Simulation summary

Cs2LiAlF6 (#166) was studied in hybrid DFT (HSE06), where its computed Eg^dir equals 9.62 eV.
rock-salt LaP was studied in DFT (r2SCAN), where its computed Eg^dir equals 0.34 eV.
Within DFT (PBE), KCr3O8 (#12) is found to have a computed Eg^dir of 0.91 eV.
Within r²SCANh, RhSbO4 (I41md) is found to have a computed Eg^dir of 1.97 eV and a density ρ of 7.24 g/cm3.
hexagonal CaH2 was studied in hybrid DFT (HSE06), where its computed Eg^dir equals 3.42 eV.
Within DFT (PBE), La2MgBeS5 (#36) is found to have a computed Eg^dir of 1.08 eV.
Within hybrid DFT (HSE06), BaAlSbO (P63mc) is found to have a computed Eg^dir of 2.43 eV.
Within hybrid DFT (HSE06), In2PS (#38) is found to have a computed Eg^dir of 1.75 eV.
Within hybrid DFT (HSE06), KMo2Br5F2 (#5) is found to have a computed Eg^dir of 3.49 eV.
Rb2NbSCl5 (Cm) was studied in r²SCANh, where its computed Eg^dir equals 3.01 eV, its density ρ equals 3.10 g/cm3 and its ΔE vs. competing phases equals 13 meV per atom.
Within hybrid DFT (HSE06), CsCdP7 (#150) is found to have a computed Eg^dir of 2.80 eV.
PtTiO4 (Imma) was studied in hybrid DFT (HSE06), where its computed Eg^dir equals 3.33 eV.
Within hybrid DFT (HSE06), LiLu2NbO6 (#2) is found to have a computed Eg^dir of 5.60 eV and a density ρ of 7.36 g/cm3.
RbIF8 (#38) was studied in DFT (r2SCAN), where its computed Eg^dir equals 2.47 eV.
Experiment gives Sr2InTaO6 (P21/c) a band gap of 3.84 eV (powder, diffuse reflectance). Sr2InTaO6 (#148) was studied in hybrid DFT (HSE06), where its computed Eg^dir equals 6.04 eV.
Lu2CuMnO5 (Pmn21) was studied in DFT (r2SCAN), where its computed Eg^dir equals 1.08 eV.
When LiF (NaCl structure, Fm-3m) is measured, the band gap is 13.6 eV. When LiF (phase not stated) is measured, the density is 2.64 g/cm³ (single crystal, 4 K). LiF (#194) was studied in hybrid DFT (HSE06), where its computed Eg^dir equals 11.39 eV and its density ρ equals 2.66 g/cm3.
KOsO3 (#148) was studied in hybrid DFT (HSE06), where its computed Eg^dir equals 2.21 eV.
Within hybrid DFT (HSE06), CeBr2Cl2 (#13) is found to have a computed Eg^dir of 2.20 eV.
Experimentally, Cs2MoO4 (Pnma) has a density of 4.38 g/cm³ (orthorhombic, 298 K). orthorhombic Cs2MoO4 was studied in hybrid DFT (HSE06), where its computed Eg^dir equals 6.30 eV, its density ρ equals 4.19 g/cm3 and its ΔE vs. competing phases equals -184 meV per atom.
NbOI3 (#5) was studied in hybrid DFT (HSE06), where its computed Eg^dir equals 1.60 eV.
As measured, CsCdF3 (Pm-3m) has a density of 5.639 g/cm³ (perovskite (cubic), 298 K, X-ray). cubic perovskite CsCdF3 (Pm-3m) was studied in r²SCAN0, where its computed Eg^dir equals 8.10 eV, its density ρ equals 5.68 g/cm3 and its ΔE vs. competing phases equals -17 meV per atom.
In experiments on BiOF (E0_1 type, P4/nmm), the density is 9.1 g/cm³. In experiments on BiOF (P4/nmm), the band gap is 3.4 eV. Within hybrid DFT (HSE06), BiOF (#216) is found to have a computed Eg^dir of 3.69 eV, a density ρ of 5.77 g/cm3 and a ΔE vs. competing phases of 260 meV per atom.
Within r²SCAN+U, CoPd2F9 (#5) is found to have a computed Eg^dir of 0.12 eV.
Measurements on PbI2 (P-3m1) find a band gap of 2.4 eV. Within hybrid DFT (HSE06), 2H-PbI2 (P-3m1) is found to have a computed Eg^dir of 2.93 eV.
In experiments on SrO (NaCl structure, Fm-3m), the smallest direct gap is 5.79 eV (2 K, at X). Within hybrid DFT (HSE06), CsCl-type SrO is found to have a computed Eg^dir of 4.38 eV.
Cs2In3Br9 (#160) was studied in r²SCAN+rVV10, where its computed Eg^dir equals 2.71 eV.
Within hybrid DFT (HSE06), RaHfF6 (#166) is found to have a computed Eg^dir of 9.24 eV.
Ba3WO6 (#12) was studied in PBE0, where its computed Eg^dir equals 5.23 eV and its density ρ equals 6.81 g/cm3.
Within DFT (PBE), CaO2H2 (#31) is found to have a computed Eg^dir of 3.77 eV.
KNaIn2Te4 (I422) was studied in hybrid DFT (HSE06), where its computed Eg^dir equals 1.79 eV.
Within HSEsol, LiAlTe2 (#115) is found to have a computed Eg^dir of 2.38 eV and a density ρ of 4.15 g/cm3.